Calculated properties

## triclinic C10H16N2O8Pd (space group P1), at 1 GPa
hybrid DFT (HSE06) results
theoretical E_g: 4.36 eV

## AlB2-type YB2 (space group P6/mmm)
DFT (r2SCAN) results
theoretical E_g: 0.00 eV
experiment: band gap = 0 eV (metallic, no gap)

## hexagonal NiCo5Ge3 (space group P63/mcm), at 6 GPa
PBEsol+SOC results
theoretical E_g: 0.00 eV

## trigonal TiPt2S3Se3 (space group P3m1), +1.6% biaxial strain in the (0001) plane
HSE06+D3 results
theoretical E_g: 0.68 eV

## tetragonal Ba4AsTe2I (space group I4/mmm)
GW (G0W0@r2SCAN) results
theoretical E_g: 1.65 eV

## PtVGeSi (space group P4mm), on the lattice of PtNiGeSi
hybrid DFT (HSE06) results
theoretical E_g: 0.00 eV

## kesterite CZTSe, +2.25% biaxial strain in the (110) plane
DFT (r2SCAN) results
theoretical E_g: 0.00 eV
experiment: unstrained Cu2ZnSnSe4 (kesterite, I-4): band gap = 1.0 eV (approximate value)

## W (tungsten), -0.75% uniaxial strain along [111]
DFT-PBEsol results
theoretical E_g: 0.00 eV
experiment: unstrained W (Im-3m): band gap = 0 eV (a metal, no gap)

## tetragonal YMn2P2 (space group I4/mmm)
DFT-PBEsol results
theoretical E_g: 0.00 eV

## orthorhombic Pb2SnHf3O9 (space group Cmmm)
hybrid DFT (HSE06) results
theoretical E_g: 3.17 eV

## rhombohedral In2Al3BN6 (space group R3)
WC results
theoretical E_g: 1.57 eV

## Hf2Ti2SSe7 (space group P3m1)
DFT (LDA) results
theoretical E_g: 0.00 eV